Simulation summary

At the mBEEF level, a neutral H interstitial (H_i) in ytterbium aluminum silicide (YbAl2Si2) (P-3m1, trigonal) (30-atom cell) shows a density of states within about 0.4 eV of the Fermi level of 0.145 states/eV per atom.

At the r²SCAN level, a S-for-O substitution (S_O) (site 3 of 3) in potassium iron titanium oxide (KFeTi2O6) (C2/c, monoclinic) (1 in 24) (remark: not the ground state) shows a lattice constant a of 9.465 Å, a lattice constant b of 11.58 Å, a lattice constant c of 6.197 Å, a mean distance from the doped site to its 2 nearest neighbours of 2.267 Å and a change in volume per atom of 3.378 %.

Experiment gives CeCoGe3 (I4mm) a volume of 18.34 Å³/atom (diffraction). According to r²SCAN, cerium cobalt germanide (CeCoGe3) (I4mm, tetragonal) has a volume of 18 Å³/atom.

At the DFT-LDA level, In5CP2N2 (C2/m, monoclinic) (remark: doubtful: it includes the strain energy of another functional's geometry) shows an energy of mixing from In5CN4 and In5CP4 in the I4/m structure of 122.1 meV/atom.

At the DFT-LDA level, a Sn-for-Ga substitution (Sn_Ga) in scandium gallium oxide (Sc3GaO) (P63/mmc, hexagonal) (1 in 6) (remark: doubtful: it includes the strain energy of another functional's geometry) shows a substitution energy of -0.4 eV.

According to MACE-MPA-0 (machine-learned potential), Al2GeO5 (Cmcm, orthorhombic) has a bulk modulus of 186 GPa.

According to PET-OMat-S (machine-learned potential), Sc4NiCu3 (P4/mmm) has a lowest optical phonon at the zone centre (negative if imaginary) of 70.48 cm⁻¹.

At the GGA-PBEsol level, Ta2NbGa2 (P4/mbm) shows a formation energy of -0.3 eV/atom.